Simulation summary

Compound & Space group & Case & Functional & Volume [Å3/atom] & measured \\
\hline
GeSi$_3$ & P3m1 & -0.8% biaxial strain in the (0001) plane & PBEsol & 20.5 & - \\
beta-SrCN2 & R-3m & -1.6% biaxial strain in the (0001) plane & LDA & 16.0 & unstrained SrCN2 (R-3m): volume 17.12 Å³/atom (293 K, diffraction) \\
3R-InCuO$_2$ & - & at 1.5 GPa & PBE & 14.1 & InCuO2 (R-3m) at ambient pressure: volume 13.60 Å³/atom (diffraction) \\
Pt & - & +3% uniaxial strain along [110] & LDA & 14.7 & unstrained Pt (Fm-3m): volume 15.08 Å³/atom (diffraction) \\
Li & Im$\bar{3}$m & - & r²SCAN & 21.0 & volume 21.05 Å³/atom (20 K, diffraction) \\
NaCsI$_2$ & P4/mmm & - & PBEsol & 47.1 & - \\
RuLaSi & P6$_3$/mmc & - & PBEsol & 20.9 & RuLaSi (P4/nmm): volume 20.92 Å³/atom (diffraction) \\
NaRhO2 & R-3m & - & PBE & 13.8 & - \\
Ni$_2$YB$_2$C & I4/mmm & -2% biaxial strain in the (001) plane & PBE & 10.7 & - \\
fluorite-type LuH$_2$ & Fm$\bar{3}$m & at 2 GPa & MACE-MPA-0 (machine-learned potential) & 10.3 & LuH2 (Fm-3m) at ambient pressure: volume 10.62 Å³/atom (diffraction) \\
Al2BP3 & I-4m2 & - & RPBE & 17.9 & - \\
Ta$_2$TiC$_3$ & P$\bar{3}$m1 & - & r²SCAN & 10.8 & - \\
GaBAs$_2$ & R3m & -1.5% uniaxial strain along [0001] & r²SCAN & 18.0 & - \\
TiN & - & -0.5% biaxial strain in the (110) plane & GFN1-xTB (tight binding) & 9.1 & unstrained TiN (Fm-3m): volume 9.49 Å³/atom (diffraction) \\
fcc Ca & - & at 2 GPa & PBE & 37.1 & Ca (Fm-3m) at ambient pressure: volume 43.34 Å³/atom (diffraction) \\
AlInN$_2$ & R3m & - & PBEsol & 12.9 & - \\
zinc-blende SnGe & - & -0.8% biaxial strain in the (001) plane & MACE-MPA-0 (machine-learned potential) & 28.3 & - \\
MgSe & Cmc2$_1$ & - & LDA & 25.3 & - \\
NaCl-type SrSe & - & -2.4% uniaxial strain along [110] & LDA & 28.5 & unstrained SrSe (Fm-3m): volume 30.23 Å³/atom (diffraction) \\
AuCd-type PtMo & - & - & vdW-DF & 15.9 & - \\
Hf$_2$Ge & I4/mcm & -0.75% biaxial strain in the (001) plane & SevenNet-l3i5 (machine-learned potential) & 19.3 & - \\
CdBeSSe & P3m1 & -2.4% biaxial strain in the (0001) plane & PBEsol+D3(BJ) & 19.1 & - \\
rock-salt NbC & Fm$\bar{3}$m & at 2.5 GPa & PBEsol & 10.9 & NbC (Fm-3m) at ambient pressure: volume 11.16 Å³/atom (diffraction) \\
AuK$_3$O & Pm$\bar{3}$m & -1% biaxial strain in the (001) plane & r²SCAN & 28.1 & unstrained AuK3O (Pm-3m): volume 28.78 Å³/atom (diffraction) \\